DFT (r2SCAN) run on rock-salt TaC (space group Fm-3m) finished: volume per atom = 11.1 Å3/atom [expt.: volume = 11.04 Å³/atom (diffraction)]
GW (G0W0 from PBE) run on cubic dimagnesium silicide finished: calculated Eg^dir = 2.453 eV [expt.: smallest direct gap = 2.17 eV (roughly, at 77 K, by reflectivity)]
revPBE+SOC run on Al5 Mo1 Nb1 Ti1 (space group #123) finished: density of states N(E) averaged over approximately EF ± 0.2 eV = 0.570 states/eV per atom
WC run on zinc-blende AlP (space group F-43m), at 4 GPa finished: electron effective mass m* = 0.31 m₀